First-principles data

- silver nickel aluminum oxide (AgNi₂AlO₄) (space group I4̄2m): SevenNet-l3i5 (machine-learned potential) (remark: doubtful: the cells may differ in a second way, such as a distortion that only some of them made, so their differences needn't come from the stated change; without LO-TO splitting) top zone-centre optical mode 666 1/cm
- Ta2MoO8 (space group Cmm2), on the lattice of V2MoO8: DFT (r2SCAN) (remark: doubtful: two programs disagree under PBEsol; without LO-TO splitting) top zone-centre optical mode 1086 1/cm
- NbFe5 (space group F-43m), at 6 GPa: DFT (r2SCAN) (remark: without LO-TO splitting) top zone-centre optical mode 462 1/cm
- intermetallic Nb₂Ru (space group P3̄m1), at 6 gigapascals: DFT-PBEsol (remark: without LO-TO splitting) top zone-centre optical mode 259 1/cm
- manganese iridium boride (Mn₂IrB₂) (space group Cmmm): hybrid DFT (HSE06) (remark: without LO-TO splitting) top zone-centre optical mode 758 1/cm
- hexagonal yttrium disilicide, +1.6% uniaxial deformation along [0001]: PET-MAD-S 1.6 (machine-learned potential) (remark: without LO-TO splitting) top zone-centre optical mode 405 1/cm
- calcium copper phosphide (CaCu₄P₂) (space group R3̄m), (0001)-plane biaxial strain: +1%: hybrid DFT (HSE06) (remark: without LO-TO splitting) top zone-centre optical mode 290 1/cm
- copper aluminium disulphide (space group P6₃/mmc), +2.4% strain along [112̄0], no Poisson relaxation: GAM (remark: without LO-TO splitting) top zone-centre optical mode 453 1/cm; vs measured: unstrained CuAlS2 (I-42d): highest zone-centre phonon 446 cm⁻¹ (single crystal, 300 K, Raman scattering)
- zirconium niobium arsenide (ZrNbAs) (space group I4/mmm), (001)-plane biaxial strain: -0.8%: DFT (r2SCAN) (remark: without LO-TO splitting) top zone-centre optical mode 286 1/cm
- YNbO4 (space group P21/c): DFT-PBEsol (remark: without LO-TO splitting) top zone-centre optical mode 806 1/cm; vs measured: YNbO4 (M fergusonite (monoclinic), C2/c): highest zone-centre phonon 815 cm⁻¹ (powder, Raman-active modes only, Raman spectroscopy)
- intermetallic Ba₂CaAu (space group P4/mmm): PET-MAD-S 1.6 (machine-learned potential) (remark: without LO-TO splitting) top zone-centre optical mode 112 1/cm
- Cu3Si (space group Pm-3m): DFT (r2SCAN) (remark: without LO-TO splitting) top zone-centre optical mode 282 1/cm
- PbZnSSe (space group P3m1): DFT (r2SCAN) (remark: without LO-TO splitting) top zone-centre optical mode 315 1/cm
- B₄P₂AsSb (space group P4̄m2): DFT-PBEsol (remark: without LO-TO splitting) top zone-centre optical mode 744 1/cm
- intermetallic ScMo₅ (space group C2/m): MACE-MPA-0 (machine-learned potential) (remark: without LO-TO splitting) top zone-centre optical mode 268 1/cm
- titanium tantalum tungsten nitride (Ti₂TaW₂N₅) (space group P3m1): DFT-PBEsol (remark: without LO-TO splitting) top zone-centre optical mode 636 1/cm
- wurtzite MgSe (space group P63mc), +2.4% biaxial strain in the (10-10) plane: DFT-PBEsol (remark: without LO-TO splitting) top zone-centre optical mode 285 1/cm
- intermetallic Cu₂Co (space group P3̄m1): HSE12 (remark: doubtful; without LO-TO splitting) top zone-centre optical mode 244 1/cm
- Ga₅AlP₄Sb₂ (space group Pmm2), (001)-plane biaxial strain: +1.5%: hybrid DFT (HSE06) (remark: without LO-TO splitting) top zone-centre optical mode 407 1/cm
- intermetallic WCu₂Ag (space group P4/mmm): DFT-PBEsol (remark: without LO-TO splitting) top zone-centre optical mode 226 1/cm
- intermetallic CaCuSn (space group P4/nmm): SevenNet-l3i5 (machine-learned potential) (remark: without LO-TO splitting) top zone-centre optical mode 157 1/cm
- cobalt diarsenide (space group P2₁/c), -1% uniaxial deformation along [010]: DFT-PBEsol (remark: without LO-TO splitting) top zone-centre optical mode 336 1/cm
- MgAs₂O₆ (space group P3̄1m), -2.4% uniaxial deformation along [112̄0]: SevenNet-l3i5 (machine-learned potential) (remark: without LO-TO splitting) top zone-centre optical mode 709 1/cm
- Ga₂Al₃P₃As₂ (space group R3m), (0001)-plane biaxial strain: +0.5%: DFT (r2SCAN) (remark: without LO-TO splitting) top zone-centre optical mode 453 1/cm